We ran optB86b-vdW on TaNbCN in P3m1 and found that its average volume per atom is 13.5 Å³/atom.

When hcp copper is calculated with r²SCAN, the average volume per atom is 11.5 Å³/atom. As measured, Cu (Fm-3m) has a volume of 11.58 Å³/atom (diffraction).

When tungsten(VI) oxide (WO3) in Cmcm, No. 63 (+1.6% biaxial strain in the (010) plane) is calculated with vdW-DF-cx, the average volume per atom is 14.3 Å³/atom. In the lab, unstrained WO3 (P21/c) shows a volume of 13.22 Å³/atom (diffraction).

When chromium(III) arsenate (CrAsO4) in I-4, No. 82 is calculated with PBE, the average volume per atom is 17.5 Å³/atom.